{"compound": "LaBi2Te4I", "space_group": "P63mc, no. 186", "method": "HSE06 with spin-orbit coupling", "band gap with spin-orbit coupling in HSE06 [eV]": 0.20, "spin splitting at the valence edge in HSE06 [meV]": 173, "linear coefficient of the valence edge's spin splitting in HSE06 [eV Å]": 2.10, "share of Rashba's pattern in the valence edge's spins in HSE06 [%]": 100, "share of the valence edge's spins on one axis in HSE06 [%]": 50, "overall share of the valence edge's spins on one axis in HSE06 [%]": 50}
{"compound": "Ca8YBiS4F14", "space_group": "P4mm", "method": "HSE06 with spin-orbit coupling", "band gap with spin-orbit coupling in HSE06 [eV]": 0.52, "spin splitting at the valence edge in HSE06 [meV]": 0.000, "linear coefficient of the valence edge's spin splitting in HSE06 [eV Å]": 0.02, "share of Rashba's pattern in the valence edge's spins in HSE06 [%]": 0.00, "spin splitting at the conduction edge in HSE06 [meV]": 35, "linear coefficient of the conduction edge's spin splitting in HSE06 [eV Å]": 1.34}
{"compound": "Pb3BiAuSeS4", "space_group": "Cm, no. 8", "method": "HSE06 with spin-orbit coupling", "band gap with spin-orbit coupling in HSE06 [eV]": 0.74, "spin splitting at the valence edge in HSE06 [meV]": 35, "linear coefficient of the valence edge's spin splitting in HSE06 [eV Å]": 0.57, "share of Rashba's pattern in the valence edge's spins in HSE06 [%]": 92, "share of the valence edge's spins on one axis in HSE06 [%]": 70, "overall share of the valence edge's spins on one axis in HSE06 [%]": 69}
{"compound": "PbAl6P6Te2S24", "space_group": "P1, no. 1", "method": "HSE06 with spin-orbit coupling", "band gap with spin-orbit coupling in HSE06 [eV]": 1.03, "spin splitting at the valence edge in HSE06 [meV]": 19, "linear coefficient of the valence edge's spin splitting in HSE06 [eV Å]": 0.44, "share of Rashba's pattern in the valence edge's spins in HSE06 [%]": 6, "share of the valence edge's spins on one axis in HSE06 [%]": 89, "overall share of the valence edge's spins on one axis in HSE06 [%]": 89}
{"compound": "PbYBiZrO6", "space_group": "P4bm, no. 100", "method": "HSE06 with spin-orbit coupling", "band gap with spin-orbit coupling in HSE06 [eV]": 2.33, "spin splitting at the valence edge in HSE06 [meV]": 0.000, "linear coefficient of the valence edge's spin splitting in HSE06 [eV Å]": 0.00, "share of Rashba's pattern in the valence edge's spins in HSE06 [%]": 0.00, "spin splitting at the conduction edge in HSE06 [meV]": 97, "linear coefficient of the conduction edge's spin splitting in HSE06 [eV Å]": 0.64}
{"compound": "CsBi(CO3)2", "space_group": "P21, no. 4", "method": "HSE06 with spin-orbit coupling", "band gap with spin-orbit coupling in HSE06 [eV]": 4.46, "spin splitting at the valence edge in HSE06 [meV]": 1, "linear coefficient of the valence edge's spin splitting in HSE06 [eV Å]": 0.04, "share of Rashba's pattern in the valence edge's spins in HSE06 [%]": 0.00, "spin splitting at the conduction edge in HSE06 [meV]": 550, "linear coefficient of the conduction edge's spin splitting in HSE06 [eV Å]": 1.83}
{"compound": "K4Pd2TeSe2S", "space_group": "Pmm2, no. 25", "method": "HSE06 with spin-orbit coupling", "band gap with spin-orbit coupling in HSE06 [eV]": 1.21, "spin splitting at the valence edge in HSE06 [meV]": 222, "spin splitting at the conduction edge in HSE06 [meV]": 17, "valley splitting of the valence edge in HSE06 [meV]": 0.000, "excess of the least direct gap over the band gap with spin-orbit coupling in HSE06 [eV]": 0.86}
{"compound": "Bi2(CO3)F4", "space_group": "Ama2, no. 40", "method": "HSE06 with spin-orbit coupling", "band gap with spin-orbit coupling in HSE06 [eV]": 4.71, "spin splitting at the valence edge in HSE06 [meV]": 14, "spin splitting at the conduction edge in HSE06 [meV]": 9, "linear coefficient of the conduction edge's spin splitting in HSE06 [eV Å]": 0.15, "share of Rashba's pattern in the conduction edge's spins in HSE06 [%]": 18, "share of the conduction edge's spins on one axis in HSE06 [%]": 88}
{"compound": "Ga(IO3)3", "space_group": "P63, no. 173", "measured": "band gap 3.94 eV (powder, optical measurement)", "method": "HSE06 with spin-orbit coupling", "band gap with spin-orbit coupling in HSE06 [eV]": 4.90, "spin splitting at the valence edge in HSE06 [meV]": 11, "Rashba coefficient of the valence edge in HSE06 [eV Å]": 0.06, "share of the valence edge's spins on one axis in HSE06 [%]": 66, "overall share of the valence edge's spins on one axis in HSE06 [%]": 36, "spin splitting at the conduction edge in HSE06 [meV]": 9}
{"compound": "AgBiTi2O6", "space_group": "Pmc21", "method": "HSE06 with spin-orbit coupling", "band gap with spin-orbit coupling in HSE06 [eV]": 3.35, "spin splitting at the valence edge in HSE06 [meV]": 19, "spin splitting at the conduction edge in HSE06 [meV]": 77, "linear coefficient of the conduction edge's spin splitting in HSE06 [eV Å]": 0.47, "share of Rashba's pattern in the conduction edge's spins in HSE06 [%]": 61, "share of the conduction edge's spins on one axis in HSE06 [%]": 99}
{"compound": "Na8Pd4TeS7", "space_group": "Cm, no. 8", "method": "HSE06 with spin-orbit coupling", "band gap with spin-orbit coupling in HSE06 [eV]": 0.73, "spin splitting at the valence edge in HSE06 [meV]": 269, "linear coefficient of the valence edge's spin splitting in HSE06 [eV Å]": 1.76, "share of Rashba's pattern in the valence edge's spins in HSE06 [%]": 50, "share of the valence edge's spins on one axis in HSE06 [%]": 100, "overall share of the valence edge's spins on one axis in HSE06 [%]": 100}
{"compound": "AgBiO2", "space_group": "Aem2, no. 39", "method": "HSE06 with spin-orbit coupling", "band gap with spin-orbit coupling in HSE06 [eV]": 1.59, "spin splitting at the valence edge in HSE06 [meV]": 18, "linear coefficient of the valence edge's spin splitting in HSE06 [eV Å]": 0.29, "share of Rashba's pattern in the valence edge's spins in HSE06 [%]": 64, "share of the valence edge's spins on one axis in HSE06 [%]": 98, "overall share of the valence edge's spins on one axis in HSE06 [%]": 98}
{"compound": "Al2GeTe", "space_group": "I-42d, no. 122", "method": "HSE06 with spin-orbit coupling", "band gap with spin-orbit coupling in HSE06 [eV]": 1.40, "split-off energy of the valence edge in HSE06 [eV]": 0.498, "spin splitting at the valence edge in HSE06 [meV]": 0.000, "linear coefficient of the valence edge's spin splitting in HSE06 [eV Å]": 0.00, "share of Rashba's pattern in the valence edge's spins in HSE06 [%]": 0.00, "spin splitting at the conduction edge in HSE06 [meV]": 0.000}
{"compound": "Tl4PbO3", "space_group": "Cm, no. 8", "method": "HSE06 with spin-orbit coupling", "band gap with spin-orbit coupling in HSE06 [eV]": 0.63, "spin splitting at the valence edge in HSE06 [meV]": 1, "linear coefficient of the valence edge's spin splitting in HSE06 [eV Å]": 0.31, "share of Rashba's pattern in the valence edge's spins in HSE06 [%]": 61, "share of the valence edge's spins on one axis in HSE06 [%]": 99, "overall share of the valence edge's spins on one axis in HSE06 [%]": 99}